According to LDA, RhLaGe₃ (I4mm, tetragonal) has a density of states within about 0.2 eV of the Fermi level of 0.314 states/eV per atom. According to HSE06@PBE, a 2D slab of Zr₂N₂ClBr has a theoretical smallest direct gap of 3.340 eV. According to LDA, γ-gallium selenide has a theoretical band gap of 0.74 eV. As measured, it has a band gap of 2.01 eV (295 K, photoluminescence peak). At the revTPSS level, PtGeSb₂TeSe₄ (Cm, monoclinic) shows a density of states within about 0.2 eV of the Fermi level of 0.443 states/eV per atom. According to LDA, Hg₄SSe₃ (Cm, monoclinic) has a bulk modulus of 58 GPa. According to r²SCAN, cesium oxide (Pnnm, orthorhombic) (remark: doubtful) has a lattice constant a of 6.406 Å and a lattice constant c of 4.284 Å. At the HSE06@PBE level, a 2D slab of molybdenum disulfide (biaxial in-plane strain ε = +1.2%) shows an electron affinity of 4.10 eV. At the GGA-PBE level, Ag₃LiO₂ (Ibam, orthorhombic) (+2% biaxial (001) strain at constant perpendicular cell length) shows a mean distance to the nearest neighbour of 2.126 Å, a shortest distance from O to its first shell of neighbours of 2.093 Å and a longest distance from O to its first shell of neighbours of 2.169 Å. According to r²SCAN, zirconium carbosulfide MAX phase ((11-20) in-plane biaxial strain of -1.2%) has a strain normal to the (11-20) plane of 0.791 %. According to GGA-PBE, PbCa₃ (Pm-3m, cubic) (uniaxially strained by -0.8% along [001]) has a mean Fermi velocity of 2.430 10⁵ m/s, an energy relative to the unstrained cell of 0.224 meV/atom and a uniaxial stress, positive in tension of -0.328 GPa. According to GGA-PBE, Ru₄NbMoTi₂ (Pmmm, orthorhombic) has a longest distance from Nb to its first shell of neighbours of 3.252 Å. At the GGA-PBE level, AlInCdO₄ (Imma, orthorhombic) ((001) in-plane biaxial strain of +1.2%) shows a longest distance from O to its first shell of neighbours of 2.237 Å and a strain normal to the (001) plane of -1.423 %. According to PBE0@PBE, Sn₂ZrBa₃O₉ (P4/mmm, tetragonal) ((001) in-plane biaxial strain of -1.2%) has a theoretical smallest direct gap of 3.966 eV. According to r²SCAN, magnesium plumbide (Fm-3m, cubic) has a volume of 26.9 Å³ per atom. Measurements on it find a volume of 26.62 Å³/atom (diffraction). At the LDA level, CrTa₂N₃ (P-6m2, hexagonal) (pressure: 4 GPa) (remark: doubtful) shows a density of states within about 0.2 eV of the Fermi level of 0.444 states/eV per atom. At the GW (G0W0 from PBE) level, BaSrO2 (R-3m) shows a theoretical smallest direct gap of 4.019 eV. At the GGA-PBEsol level, vacancy-ordered double perovskite cesium hexachlorostannate ((001) in-plane biaxial strain of -1%) (remark: without LO-TO splitting) shows a top optical phonon of 283 cm⁻¹. Measurements on unstrained Cs2SnCl6 (vacancy-ordered double perovskite, Fm-3m) find a highest zone-centre phonon of 308 cm⁻¹ (powder, Raman spectroscopy). At the SevenNet-0 (machine-learned potential) level, Ti₂ZrBa₃O₉ (Pmm2, orthorhombic) ((001) in-plane biaxial strain of +2.4%) shows an energy relative to the unstrained cell of 13.32 meV/atom and a mean in-plane stress, positive in tension of 6.099 GPa. According to PBE+D3(BJ), GeSbSe (Pnna) (+1.5% biaxial strain in the (001) plane) has a lattice constant a of 5.459 Å, a lattice constant b of 10.95 Å, a lattice constant c of 11.67 Å, a density of 5.207 g/cm³, a mean distance to the nearest neighbour of 2.499 Å and a shortest distance from Se to its first shell of neighbours of 2.405 Å. At the LDA level, Mn2Ni4ZnGe (C2/m) (+1.2% uniaxial strain along [001]) shows a net moment of 1.02 μB per atom. At the MACE-MPA-0 (machine-learned potential) level, ReLa₂O₅ (P4/n, tetragonal) (remark: without LO-TO splitting) shows a top optical phonon of 704 cm⁻¹. At the PBE+U level, Mn₃CuO₂F₆ (P2₁/c, monoclinic) shows a largest spin moment on one atom of 4.430 μB. According to PET-OMat-S+D3(BJ) (machine-learned potential), delafossite copper indium oxide has a volume of 13.9 Å³ per atom. When CuInO2 (R-3m) is measured, the volume is 13.60 Å³/atom (diffraction). According to B3LYP, AgLi₄Br₅ (I4/mmm, tetragonal) (pressure: 2 GPa) has a theoretical smallest direct gap of 5.141 eV. At the optB86b-vdW level, Hf₂ScNaO₆ (I-42m, tetragonal) (pressure: 8 GPa) (remark: doubtful) shows a mean electron mass of 3.93 electron masses. At the GGA-PBE level, Mn6AlSn (P-6m2) (remark: not the ground state) shows a density of states within about 0.2 eV of the Fermi level of 1.139 states/eV per atom, a spin polarisation near the Fermi level of -0.97 % and a largest spin moment on one atom of 1.921 μB. At the B3LYP level, ZrPbO₂Se (P4/mmm, tetragonal) (pressure: 20 GPa) (remark: doubtful: the cells may differ in a second way, such as a distortion that only some of them made, so their differences needn't come from the stated change) shows a theoretical smallest direct gap of 1.960 eV. At the LDA level, TaAlS₄ (P-6m2, hexagonal) shows a density of states within about 0.4 eV of the Fermi level of 0.605 states/eV per atom. According to MEAM (force field), Al₂Mg (Fd-3m, cubic) (+1.5% biaxial (001) strain at constant perpendicular cell length) has a lowest optical phonon at the zone centre (negative if imaginary) of 124.0 cm⁻¹. According to GGA-PBEsol, Ga₂BiLaS₆ (P4/mmm, tetragonal) (in the LaYGa₂S₆ lattice) has a density of states within about 0.2 eV of the Fermi level of 0.248 states/eV per atom. At the TPSS level, ZrSiC₂ (P6₃mc, hexagonal) shows a hole mass (harmonic mean over directions) of 0.741 m_e. At the GGA-PBE level, Ga3NAs2 (I-4m2) shows a density of 5.386 g/cm³, a mean distance to the nearest neighbour of 2.277 Å, a lattice constant a of 3.802 Å, a lattice constant c of 15.92 Å and a mean distance from the N site to its 4 nearest neighbours of 2.134 Å.